Calculated properties

orthorhombic WP, +2% biaxial strain in the (010) plane
functional: r2SCAN+SOC
cell volume per atom: 14.9 Å^3/atom
measured: unstrained WP (Pnma): volume 14.39 Å³/atom (diffraction)